Simulation summary

tetragonal ZrV$_{5}$Ir$_{2}$ (P-4m2, #115) / AM05 / density of states within about 0.4 eV of the Fermi level: 0.867 states/eV per atom
cubic Ti$_{6}$Sn$_{2}$O (Fm-3m, #225), Vac$_\text{O}^{0}$, supercell of 36 atoms / hybrid DFT (HSE06) / density of states within about 0.4 eV of the Fermi level: 0.684 states/eV per atom
monoclinic ZrHf$_{2}$Se$_{5}$S (Cm, #8) / r2SCAN+D3(BJ) (remark: doubtful) / mean electron mass: 0.53 m_e
orthorhombic VRuFePt (Pmmm, #47), Au$_\text{Pt}$, 1 of 8 replaced / r2SCAN+rVV10 (remark: doubtful: it includes the strain energy of another functional's geometry) / substitution energy: 0.92 eV
HfNi2Te3 (C2/m), (001) surface, 14.2 Å film / DFT (LDA) / work function: 4.71 eV
hexagonal Y$_{5}$Si$_{3}$ (P6$_{3}$/mcm, #193), Pb$_\text{Y}$ (8-fold site), 1 of 30 replaced / hybrid DFT (HSE06) / substitution energy: 1.89 eV
trigonal Nb$_{4}$V$_{2}$Mo$_{3}$(11-20) (P-3m1, #164), t$_{film}$ = 6.7 Å / DFT (r2SCAN) / surface energy: 2.65 J/m2
monoclinic Ga$_{3}$Al$_{5}$N$_{7}$As (Cm, #8), Zn$_\text{Ga}$ (site 1 of 3), 1 of 6 replaced / r2SCAN+SOC (remark: doubtful: it includes the strain energy of another functional's geometry) / substitution energy: -0.03 eV
orthorhombic Na$_{5}$InO$_{4}$(100) (Pmmn, #59), t$_{film}$ = 11.0 Å / PBEsol+D3(BJ) (remark: doubtful: it includes the strain energy of another functional's geometry) / surface energy: 1.22 J/m2
trigonal Cd$_{2}$HgZn$_{3}$Se$_{6}$ (P3m1, #156), Zn$_\text{i}^{0}$, 36-atom supercell, referenced to the pure elements / MACE-MPA-0 (machine-learned potential) / defect formation energy: 1.66 eV
SrSb2 (P21/m), (110) surface, 6.4 Å film / hybrid DFT (HSE06) / theoretical smallest direct gap: 0.505 eV
trigonal Zr$_{3}$CuAl$_{3}$Si$_{2}$ (P31m, #157) / HSEsol / density of states within about 0.4 eV of the Fermi level: 0.263 states/eV per atom
monoclinic SnZnSeTe (Cm, #8), Vac$_\text{Te}^{0}$, supercell of 36 atoms / hybrid DFT (HSE06) / theoretical widest gap near the Fermi level: 0.501 eV / theoretical gap between filled and empty levels: 0.501 eV
CdI2-type ZrTe$_{2}$, Pb$_\text{Zr}$, 5.56% Pb-doped / r2SCAN+rVV10 / density of states within about 0.4 eV of the Fermi level: 0.269 states/eV per atom
triclinic CsKCd$_{2}$SbAs (P1, #1) / DFT (PBEsol) / density of states within about 0.4 eV of the Fermi level: 0.085 states/eV per atom
trigonal VSn$_{2}$Se$_{6}$ (P-31m, #162) / PET-OMat-S (machine-learned potential) (remark: doubtful: it includes the strain energy of another functional's geometry) / energy of formation: -0.40 eV/atom
tetragonal Sc$_{4}$CSb$_{2}$ (I4/mmm, #139), H$_\text{i}^{0}$, 35-atom supercell, referenced to the pure elements / SCAN+rVV10 (remark: doubtful: it includes the strain energy of another functional's geometry) / defect formation energy: 0.18 eV
orthorhombic CaF$_{2}$ (Pnma, #62), Na$_\text{Ca}$, 1 of 8 replaced / optB88-vdW (remark: doubtful: it includes the strain energy of another functional's geometry) / substitution energy: 6.97 eV
orthorhombic WMo$_{2}$Ru$_{5}$ (Fmm2, #42), W$_\text{Ru}^{0}$ (site 1 of 3), 32-atom supercell, referenced to the pure elements / DFT (PBEsol) / defect formation energy: 0.87 eV
trigonal Sc$_{3}$Zn$_{2}$Ga (P-3m1, #164) / DFT (r2SCAN) / energy of formation: -0.53 eV/atom
Au3In3S3Te2Se (Cm) / DFT (r2SCAN) (remark: doubtful: this method may have relaxed the cell to another structure than the given one) / bulk modulus: 35 GPa
hexagonal NbC (P6$_{3}$/mmc, #194) / HSEsol / density of states within about 0.4 eV of the Fermi level: 0.320 states/eV per atom
Mo2V2S5Se3 (P1), Sb substituting for Mo (next to 3 S and 3 Se), 1 in 4 / r2SCAN+D3(BJ) / lattice constant a: 3.287 Å / lattice constant b: 5.700 Å / lattice constant c: 12.73 Å / mean distance from the doped site to its 6 nearest neighbours: 2.610 Å / change in volume per atom: 4.179 %
GaB3N2P2 (Cm), Si substituting for Ga (3-fold site), 1 in 4 / r2SCAN+D3(BJ) / density of states within about 0.4 eV of the Fermi level: 0.132 states/eV per atom
rhombohedral In$_{4}$Al$_{2}$P$_{3}$SbAs$_{2}$ (R3, #146) / PET-OMAD-S (machine-learned potential) / transverse speed of sound in a polycrystal: 2.408 km/s / elastic Debye temperature: 271.2 K
monoclinic Ta$_{6}$MoC$_{7}$ (C2/m, #12), Vac$_\text{Ta}^{0}$ (site 1 of 3), supercell of 42 atoms / DFT (r2SCAN) / density of states within about 0.4 eV of the Fermi level: 0.279 states/eV per atom
A15 Nb$_{3}$Pt / r2SCAN-L / volume: 17.4 Å³/atom; vs experimental value: volume 17.13 Å³/atom (diffraction)
cubic NbRhCo$_{4}$ (F-43m, #216), Rh$_\text{Nb}^{0}$, supercell of 24 atoms / DFT (r2SCAN) / density of states within about 0.4 eV of the Fermi level: 0.937 states/eV per atom / spin polarisation near the Fermi level: -53.16 % / net spin moment of the cell: 28.9 μB / largest spin moment on one atom: 1.808 μB
Heusler TiPd$_{2}$Al(110) (Fm-3m, #225), t$_{film}$ = 19.7 Å / r2SCAN+SOC / density of states within about 0.2 eV of the Fermi level: 0.695 states/eV per atom
trigonal NbW$_{3}$Se$_{7}$Te (P3m1, #156), Vac$_\text{Se}^{0}$ (site 3 of 7), supercell of 48 atoms / r2SCAN+rVV10 / mean outward shift of the defect site's first shell of neighbours: -0.071 Å / largest shift of a host atom: 0.079 Å
TaCo2Ni, (100) film, about 9 Å thick, with Cu for the outermost Co / hybrid DFT (HSE06) / net moment: 0.28 μB/atom
A15 V$_{3}$Ir, Zr$_\text{V}$, 1 of 24 replaced / r2SCAN+SOC / density of states within about 0.4 eV of the Fermi level: 0.721 states/eV per atom